DFT results

Compound  Space group  Theory  V/N [Å³ per atom]  experimental value
MgNiSiO4  Imma  r²SCAN+U  9.3  -
Er3Rh2In3  P-62m  r²SCAN  22.0  -
Ga2LaPd2  P4/nmm, #129  r²SCAN  19.6  -
perovskite-type BLuRh3  -  r²SCAN  14.2  volume 14.16 Å³/atom (diffraction)